Simulation summary

PBEsol gives rock-salt SeYb in No. 225 (+3% biaxial strain in the (001) plane) (remark: 4f levels left out) a theoretical smallest direct gap of 2.625 eV.
PBE gives ordered Sn0.5Si0.5O2 in No. 65 (-3% biaxial strain in the (001) plane) a volume of 10 Å³/atom.
PBE+D3(BJ) predicts that Al2PAs in R3m has a theoretical smallest direct gap of 2.083 eV.
r²SCAN predicts that a two-dimensional crystal of MoTe2 (-0.5% biaxial strain in its plane) (remark: without LO-TO splitting) has a highest zone-center phonon frequency of 293 cm-1.
PBE gives a two-dimensional crystal of ordered SbTa0.5Nb0.5S4 (+1% biaxial strain in its plane) a theoretical band gap of 0.0 eV.
PBE predicts that Mn3SeTe2 in Imm2 (remark: doubtful: it includes the strain energy of another functional's geometry) has a formation energy of -0.3 eV/atom.
PBEsol gives BiSbSe3 in No. 160 (at 8 GPa) a volume of 23 Å³/atom.
PBEsol predicts that zircon-type LuO4P (at 15 GPa) has a volume of 11 Å³/atom. As measured, LuO4P (I41/amd) at ambient pressure has a volume of 11.40 Å³/atom (diffraction).